Crystal; Symmetry; Case; measured; Theory; Remark; Result
tetragonal Hg2MnHf; P4/nmm; -; -; DFT-r2SCAN; -; bulk modulus 84 GPa
cubic GdNaCs2H6; Fm-3m; -; -; r2SCAN+rVV10; -; "shear modulus 14 GPa; Young's modulus 34 GPa"
Ti24Ta2O53; C2; -; -; r2SCAN+U; the crystal is unstable; energy to give off O2 1.34 eV per molecule
orthorhombic MoRhO4; Cmmm; -; -; r2SCAN+U; -; volume 10.9 Å³ per atom
(111)-oriented orthorhombic Be5Sb2Te4 surface; C2221; -; -; r2SCAN+rVV10; -; surface energy 0.59 J/m²
cubic LaSCl; F-43m; -; -; r2SCAN+rVV10; -; bulk modulus 66 GPa
tetragonal AlCu2; I4/mmm; -; AlCu2 (γ): formation enthalpy = -68.9 kJ/mol, or -0.238 eV/atom; DFT-r2SCAN; -; formation energy -0.22 eV per atom
orthorhombic Os3AsP5; Pmn21; -; -; r2SCAN+rVV10; -; "density 9.81 g/cm³; energy above competing phases 12 meV/atom; cohesive energy 5.72 eV/atom"
K2Pt8P; Amm2; (031) surface; -; DFT-r2SCAN; -; surface energy 1.18 J/m²
orthorhombic GeB4O7; Pmn21; -; -; DFT-HSE06; -; volume 8.3 Å³ per atom
monoclinic CoCrB8; P2/m; -; -; DFT-r2SCAN; the magnetic order is undecided; lead of parallel spins over the best other order -19.5 meV per magnetic atom
hexagonal TaInN2; P63/mmc; -; -; DFT-HSE06; -; "calculated least direct gap 1.40 eV; calculated band gap with spin-orbit coupling 0.33 eV"
cubic AgBa2As; Fm-3m; -; -; r2SCAN+rVV10; -; net magnetic moment 0.00 μB per atom
tetragonal ZrSb2; I4/mcm; -; -; DFT-PBEsol; -; bulk modulus 98 GPa
Pb2ZrTiO6; P4mm; (110) surface; -; DFT-r2SCAN; -; "semilocal electron affinity 2.97 eV; semilocal ionisation energy 5.78 eV"
hexagonal Tl2SiF6; P63mc; -; -; DFT-r2SCAN; -; formation energy -2.87 eV per atom
orthorhombic ZnTl2Cl4; Pnma; -; -; r2SCAN+rVV10; -; "hole self-trapping energy 0.79 eV; depth of the self-trapped hole's level 2.17 eV"
h-BN; P63/mmc; -; "density = 2.2 g/cm³ (hexagonal); BN (hexagonal (h-BN), P63/mmc): smallest direct gap = 6.4 eV (film, 300 K, photocurrent spectroscopy)"; HSE06+D3; -; "calculated least direct gap 5.01 eV; density 2.30 g/cm³; energy above competing phases 32 meV/atom"
orthorhombic Cu6Ca7NaO12Cl4; Amm2; -; -; r2SCAN+rVV10; -; "shear modulus 55 GPa; Young's modulus 137 GPa"
Sr3Hf2Ta2N8; C2/m; -; -; DFT-r2SCAN; -; formation energy -1.45 eV per atom
rhombohedral Ni15Y16PbO56; R-3m; -; -; r2SCAN+U; -; "density 5.89 g/cm³; energy above competing phases 67 meV/atom"
monoclinic ordered In0.5Al0.5N; Cm; -; -; r2SCAN+rVV10; -; "density 5.57 g/cm³; energy above competing phases 22 meV/atom; cohesive energy 4.89 eV/atom"
(011)-oriented orthorhombic AlRu2FeSc2 surface; Cmcm; -; -; DFT-r2SCAN; -; work function 3.54 eV
orthorhombic Au6Hf11N6; Pmmn; -; -; DFT-r2SCAN; -; calculated band gap 0.00 eV